Computed values

Compound & Symmetry & Functional & Remark & Energy of formation [eV per atom] & experimental value \\
\hline
Al2GaTi & I4/mmm & r2SCAN-L & - & -0.41 & - \\
MoSnW6 & Pm-3 & DFT (PBEsol) & - & 0.26 & - \\
Cu2HgSnSe3Te & Cm & MS-PBEl & doubtful: it includes the strain energy of another functional's geometry & -0.20 & - \\
CdPbSe2 & C2/m & mBEEF & doubtful: it includes the strain energy of another functional's geometry & -0.49 & - \\
GeLaOPd & P4/nmm & hybrid DFT (HSE06) & doubtful: it includes the strain energy of another functional's geometry & -1.61 & - \\
GaIrMgRu & F-43m & hybrid DFT (HSE06) & - & -0.38 & - \\
Sc5TiW2Zn4 & I4mm & r2SCAN+D3(BJ)-ATM & - & -0.13 & - \\
AuBrI5Na2Y & P1 & r2SCAN+D3(BJ)-ATM & - & -1.49 & - \\
Al3In2N4Sb & R3m & DFT (PBEsol) & - & -0.36 & - \\
NbW3 & Fm-3m & DFT (r2SCAN) & - & -0.07 & - \\
1T-molybdenum(IV) telluride & - & rVV10 & - & -0.01 & MoTe2 (P21/m): formation enthalpy = -84 kJ/mol (powder, 298.15 K, quoted from O'Hare and Hope) \\
AlLaSe2 & P21/m & DFT (LDA) & doubtful: it includes the strain energy of another functional's geometry & -1.35 & - \\
AlGa4N4Sb & Imm2 & DFT (LDA) & doubtful: it includes the strain energy of another functional's geometry & -0.51 & - \\
Ti2SSe3 & P-3m1 & SOGGA11 & doubtful: it includes the strain energy of another functional's geometry & -1.12 & - \\
Cd5Se2Te3 & R3m & MACE-MPA-0+D3(BJ) (machine-learned potential) & - & -0.43 & - \\
NaBe4Sb3 & R-3m & hybrid DFT (HSE06) & doubtful: it includes the strain energy of another functional's geometry & 0.07 & - \\